First-principles data

hexagonal WSiC2 (P63mc, #186), fixed TiSiC2 cell / MACE-MPA-0 (machine-learned potential) / lowest optical phonon at the zone centre (negative if imaginary): 66.53 cm⁻¹
tetragonal Ge2HfSnO6 (P4/m, #83) / mBJ / calculated smallest direct gap: 2.732 eV
monoclinic Ti2ZrMoSi4 (Pm, #6), [001] axis strained uniaxially by -3% / RPBE / density of states within about 0.2 eV of the Fermi level: 0.596 states/eV per atom
Bi-IV (Cmce), -0.8% biaxial strain in the (001) plane / DFT-PBE / density of states within about 0.2 eV of the Fermi level: 0.556 states/eV per atom
rhombohedral ordered In0.5Ga2.5P2 (R3m, #160) / DFT-PBE / energy of formation: -0.32 eV per atom
trigonal GaYBN3 (P3m1, #156) / PET-OMAD-S (machine-learned potential) (remark: without LO-TO splitting) / top optical phonon: 1174 cm⁻¹
orthorhombic MnFeCoNi5 (Pmm2, #25), biaxial ε_∥ = +1%, (001) plane / DFT-PBEsol / longest distance from Mn to its first shell of neighbours: 2.503 Å / strain normal to the (001) plane: -1.203 %
tetragonal Ca2TiSiO6 (P4/mmm, #123), [001] axis strained uniaxially by -2.25% / MACE-MPA-0 (machine-learned potential) / volume: 10.4 Å³ per atom [experimental value: unstrained Ca2TiSiO6 (Fm-3m): volume 10.17 Å³/atom (diffraction)]
tetragonal Sc2TaVO8 (I-4, #82), biaxial ε_∥ = +1.5%, (001) plane / r2SCAN+rVV10 / volume: 10.8 Å³ per atom
orthorhombic GeTiO3 (Amm2, #38) / DFT-PBE / calculated smallest direct gap: 2.358 eV
rhombohedral TiBiSc2O6 (R32, #155) / DFT-PBE / lattice constant a: 5.618 Å / lattice constant c: 14.15 Å / density: 5.702 g/cm³ / mean distance to the nearest neighbour: 2.011 Å
rhombohedral PbZn4Te5 (R3m, #160) / DFT-PBEsol / volume: 30.8 Å³ per atom
WSe3 (P4/ncc) / LAK (remark: doubtful: it includes the strain energy of another functional's geometry) / energy of formation: -0.07 eV per atom
orthorhombic Ta2O5 (Pmmn, #59), fixed V2O5 cell / DFT-r2SCAN / calculated band gap: 3.21 eV [experimental value: unstrained Ta2O5 (phase not stated): band gap 3.9 eV]
trigonal MgCd2Te3 (P3m1, #156), biaxial ε_∥ = +1%, (0001) plane / HSE06@PBE / calculated band gap: 1.82 eV
cubic MnRhCd2 (Fm-3m, #225) / DFT-PBEsol / net moment: 0.88 μB per atom
cubic VNiSi (F-43m, #216) / DFT-PBE / energy of formation: -0.33 eV per atom
monoclinic PtPdSe4 (P21/c, #14), [001] axis strained uniaxially by -1.6% / DFT-PBEsol / energy relative to the unstrained cell: 3.212 meV/atom / uniaxial stress, positive in tension: -2.880 GPa
hexagonal TiCrP (P-62m, #189), at p = 10 GPa / DFT-r2SCAN / volume: 12.1 Å³ per atom [experimental value: TiCrP (P-62m) at ambient pressure: volume 12.96 Å³/atom (diffraction)]
InAl2As3 (P3m1), +2.4% uniaxial strain along [0001] / PBE0 / calculated smallest direct gap: 2.081 eV
hexagonal PdSn (P63/mmc, #194) / DFT-r2SCAN / density of states within about 0.2 eV of the Fermi level: 0.462 states/eV per atom / mean Fermi velocity: 8.214 10⁵ m/s
trigonal LaYO3 (P3m1, #156), biaxial ε_∥ = +3%, (10-10) plane / DFT-PBE / mean electron mass: 1.02 electron masses
ordered W0.5Mo0.5O3, 2D sheet, strained +1% along both in-plane axes / DFT-r2SCAN (remark: doubtful) / ionization potential: 9.21 eV
InGaP2 (P3m1) / PET-OMat-S+D3(BJ) (machine-learned potential) / energy of formation: -0.26 eV per atom
rhombohedral NiRu (R-3m, #166), biaxial ε_∥ = +1.2%, (0001) plane / DFT-r2SCAN / volume: 12.5 Å³ per atom
InNbO4 (P-4m2) / MACE-MPA-0 (machine-learned potential) / volume: 11.7 Å³ per atom [experimental value: InNbO4 (P2/c): volume 11.96 Å³/atom (diffraction)]
Ba2ZrTiO6 (Fm-3m), at 6 GPa / DFT-PBEsol / volume: 13.1 Å³ per atom
tetragonal Nd2TiAlO6 (P4/mmm, #123) / DFT-PBE (remark: not the ground state) / volume: 11.5 Å³ per atom
monoclinic Ag5CuSn2 (Pm, #6), +2.4% biaxial strain parallel to (001), zero out-of-plane strain / DFT-r2SCAN / calculated band gap: 0.00 eV
rhombohedral Sb (R-3m, #166), at p = 1.5 GPa / DFT-PBEsol / lowest optical phonon at the zone centre (negative if imaginary): 84.75 cm⁻¹
orthorhombic MnInAl (Fmmm, #69) / PET-OMat-S (machine-learned potential) (remark: without LO-TO splitting) / top optical phonon: 351 cm⁻¹
hexagonal ScNi5 (P6/mmm, #191), [0001] axis strained uniaxially by -0.8% / RPBE / net moment: 0.27 μB per atom